α-cristobalite GeO2 [P41212] by r²SCAN (remark: without LO-TO splitting) => top optical phonon 948 cm-1; vs lab value: GeO2 (rutile-type, P42/mnm): highest zone-centre phonon 873 cm⁻¹ (300 K, micro-Raman spectroscopy)
Sc₂ZnAl₃ [R-3m, #166], +1.5% biaxial strain in the (0001) plane, other dimensions held by PET-OMat-S (machine-learned potential) (remark: without LO-TO splitting) => top optical phonon 409 cm-1
ordered AlP₀.₂As₀.₈ [I-4, #82] by GFN1-xTB (tight binding) (remark: without LO-TO splitting) => top optical phonon 400 cm-1
ordered HgSe₀.₁₂₅Te₀.₈₇₅ [P-42m, #111] by Stillinger-Weber (force field) (remark: without LO-TO splitting) => top optical phonon 197 cm-1
Ge6SiO8 [F-43m] by MACE-MPA-0 (machine-learned potential) (remark: without LO-TO splitting) => top optical phonon 806 cm-1
SrZnO₂ [R-3m, #166] by rigid-ion Morse (force field) (remark: doubtful: it relaxed to a cell whose proportions differ from the given one's by over 8%; without LO-TO splitting) => top optical phonon 792 cm-1
GaAlPN [Pmm2, #25] by GGA-PBEsol (remark: without LO-TO splitting) => top optical phonon 578 cm-1
Nb₇Cu [P4/mmm, #123], on the lattice of Nb7Au by r²SCAN (remark: without LO-TO splitting) => top optical phonon 235 cm-1